First-principles data

Compound & Space group & Theory & Remark & Highest zone-center phonon [cm⁻¹] & measured \\
\hline
Na2Be3Al2F14 & P1 & r2SCAN+rVV10 & without LO-TO splitting & 951 & - \\
BN & Immm & r2SCAN+D4 & without LO-TO splitting & 1526 & BN (hexagonal, AA' stacking, P63/mmc): highest zone-centre phonon 1366 cm⁻¹ (Raman spectroscopy) \\
KIO3 & P1 & DFT-r2SCAN & without LO-TO splitting & 805 & - \\
NaAuS2 & C2/m & r2SCAN+rVV10 & without LO-TO splitting & 345 & - \\
CrP2H & R-3m & r2SCAN+rVV10 & without LO-TO splitting & 2343 & - \\
Cs2BiReO6 & R3 & DFT-r2SCAN & without LO-TO splitting & 886 & - \\
NaPbLaCl6 & P3 & r2SCAN+rVV10 & without LO-TO splitting & 241 & - \\
NaOCN & R3m & DFT-r2SCAN & without LO-TO splitting & 2270 & - \\
Pb2GeF8 & C2/m & DFT-r2SCAN & without LO-TO splitting & 637 & - \\
BiPO4 & I41/amd & DFT-r2SCAN & without LO-TO splitting & 1018 & BiPO4 (P21/c): highest zone-centre phonon 1076 cm⁻¹ (FTIR of powder) \\
Cs2Li2ZrTe4 & C2/m & DFT-r2SCAN & without LO-TO splitting & 354 & - \\
K2Na2Se3S3 & P1 & r2SCAN+rVV10 & without LO-TO splitting & 373 & - \\
chalcopyrite ZnSnAs2 & I-42d & r2SCAN+rVV10 & without LO-TO splitting & 241 & - \\
Cs2KBiCl6 & R-3 & r2SCAN+rVV10 & without LO-TO splitting & 271 & - \\
Tl2Ag2ThTe4 & C2/m & r2SCAN+rVV10 & without LO-TO splitting & 140 & - \\
BaCoIO6 & P312 & DFT-r2SCAN & without LO-TO splitting & 697 & - \\
WOBr3 & P42/mnm & DFT-r2SCAN & without LO-TO splitting & 447 & - \\
TlCa2SbTe4 & Cmmm & DFT (LDA) & without LO-TO splitting & 197 & - \\
CsTlSn2Te4 & I222 & r2SCAN+rVV10 & without LO-TO splitting & 181 & - \\
LiZnI6Br & P1 & DFT-r2SCAN & without LO-TO splitting & 225 & - \\
NaCoBeH6 & P3m1 & DFT-r2SCAN & without LO-TO splitting & 1951 & - \\
CsNbWO6 & Cc & DFT-r2SCAN & without LO-TO splitting & 963 & - \\
Na8(HPO4)(PO4)2 & Pmn21 & DFT-r2SCAN & without LO-TO splitting & 3638 & - \\
Na3SrB5O10 & P-1 & r2SCAN+rVV10 & without LO-TO splitting & 1522 & - \\
Ga3IrSeS2 & Cm & r2SCAN+rVV10 & without LO-TO splitting & 359 & - \\
NiGa2Se4 & I4/m & r2SCAN+rVV10 & without LO-TO splitting & 290 & - \\
V2O5 & C2 & DFT-r2SCAN & without LO-TO splitting & 1080 & V2O5 (layered V2O5 (PDF 41-1426), Pmmn): highest zone-centre phonon 996 cm⁻¹ (powder, operando Raman spectroscopy) \\
olivine-type Mg2SiS4 & - & DFT-r2SCAN & without LO-TO splitting & 565 & - \\
scheelite-type AgReO4 & - & DFT-r2SCAN & without LO-TO splitting & 958 & highest zone-centre phonon 943 cm⁻¹ (powder, Raman) \\
Sr2HfTiO6 & P21/c & DFT-r2SCAN & without LO-TO splitting & 827 & - \\
LiPH2S2 & C2/m & r2SCAN+D4 & without LO-TO splitting & 2404 & - \\
BeCN2 & Fmm2 & DFT-r2SCAN & without LO-TO splitting & 2277 & - \\